First-principles data

| formula | space group | system | theory | remark | result | experiment |
|---|---|---|---|---|---|---|
| Ba2LaNbO6 (barium lanthanum niobium oxide) | C2/m | - | DFT-r2SCAN | - | electron effective mass 0.82 m_e | - |
| intermetallic La7Ni3 | P6_3mc | - | DFT-PBE | - | lattice constant a 10.11 Å; lattice constant c 6.490 Å; density 6.633 g/cm³; mean distance to the nearest neighbour 2.883 Å; shortest distance from La to its first shell of neighbours 2.853 Å; longest distance from La to its first shell of neighbours 3.091 Å | a = 10.14, c = 6.475 Å (diffraction) |
| In2AlAs3 (indium aluminum arsenide) | P3m1 | on the lattice of In2AlSb3 | DFT-PBEsol | doubtful | elastic constant C44 21.03 GPa; Poisson's ratio (Hill average) 0.075; longitudinal speed of sound in a polycrystal 3.355 km/s; transverse speed of sound in a polycrystal 2.274 km/s; elastic Debye temperature 230.8 K | - |
| Ge7Sn | P3m1 | +1.5% biaxial strain in the (0001) plane | DFT-PBE | - | volume 26.0 Å³/atom | - |
| MgH4ZnO4 | P2/m | - | GW (G0W0@PBE) | - | calculated band gap 5.60 eV | - |
| InGaAl3As5 (indium gallium aluminum arsenide) | R3m | - | PET-MAD-S 1.6 (machine-learned potential) | without LO-TO splitting | highest zone-center phonon 380 cm-1 | - |
| InGaSb2 (indium gallium antimonide) | F-43m | - | PET-OMAD-S+D3(BJ) (machine-learned potential) | - | shear modulus (Hill average) 23.14 GPa; Young's modulus (Hill average) 60.07 GPa; highest zone-centre vibration of the computed cell 208.1 cm⁻¹; energy relative to the P-4m2 order 6.916 meV/atom; Poisson's ratio (Hill average) 0.298; Vickers hardness (empirical estimate) 3.495 GPa | - |
| VMo2TaC4 (vanadium molybdenum tantalum carbide) | R3m | -1.5% biaxial strain in the (10-10) plane | revPBE | - | density of states within about 0.2 eV of the Fermi level 0.495 states/eV per atom | - |
| 2H-silver indium oxide | P6_3/mmc | - | PET-OMAD-S+D3(BJ) (machine-learned potential) | without LO-TO splitting | highest zone-center phonon 658 cm-1 | AgInO2 (3-layer polytype, R-3m): highest zone-centre phonon = 614 cm⁻¹ (powder, Raman) |
| Cu2GaAlTe4 (copper gallium aluminum telluride) | I-4 | - | WC | doubtful | electron effective mass 0.07 m_e | - |
| InGa3Se4 | P3m1 | +2.4% uniaxial strain along [11-20] | optB86b-vdW | - | calculated smallest direct gap 0.285 eV | - |
| BAlN2 | P3m1 | - | DFT-PBEsol | - | volume 8.2 Å³/atom | - |
| L12 AgAu3 | Pm-3m | - | DFT-r2SCAN | - | volume 17.4 Å³/atom | - |
| Y2CoMnO6 (yttrium cobalt manganese oxide) | P-6m2 | - | MACE-MPA-0 (machine-learned potential) | - | volume 12.9 Å³/atom | - |
| Ca3HgCu2O6 (calcium mercury copper oxide) | P2/m | - | DFT-PBE | - | density 5.719 g/cm³; mean distance to the nearest neighbour 2.073 Å; lattice constant a 5.114 Å; lattice constant b 4.058 Å; lattice constant c 7.641 Å; β of the conventional cell 95.12 ° | - |
| BiSbTe3 | - | 2D slab | HSE03 | doubtful | electron affinity 4.45 eV | - |
| BaSrMn2O6 (barium strontium manganese oxide) | P-6m2 | spins alternating (0001) planes | PBEsol+U | - | magnetic moment 0.00 μB/atom | - |
| In3GaS4 | - | sheet, -0.5% biaxial strain in its plane | DFT-r2SCAN | doubtful | ionization potential 6.73 eV | - |
| Ga2AlP3 | P3m1 | +2.4% biaxial strain in the (0001) plane | MACE-MPA-0+D3(BJ) (machine-learned potential) | - | volume 20.9 Å³/atom | - |
| hafnium dioxide | P4_2/nmc | -1.2% biaxial strain in the (001) plane | DFT-PBEsol | - | lattice constant a 3.528 Å; lattice constant c 5.170 Å; density 10.87 g/cm³; mean distance to the nearest neighbour 2.064 Å; shortest distance from O to its first shell of neighbours 2.064 Å; longest distance from O to its first shell of neighbours 2.585 Å | unstrained HfO2 (tetragonal, P42/nmc): density = 10.01 g/cm³ |
| sodium tetrachloroindate | R-3m | at 1.5 GPa | DFT-PBEsol | - | volume 22.7 Å³/atom | - |
| yttrium zirconate | Fd-3m | -1.6% biaxial strain in the (001) plane | DFT-r2SCAN | - | electron effective mass 0.76 m_e | - |
| Ba3SnTi2O9 (barium tin titanium oxide) | P4/mmm | - | rigid-ion Morse (force field) | - | volume 13.2 Å³/atom | - |
| intermetallic Mn3Ir | P6_3/mmc | +2.4% biaxial strain in the (10-10) plane | DFT-PBE | - | volume 12.0 Å³/atom | - |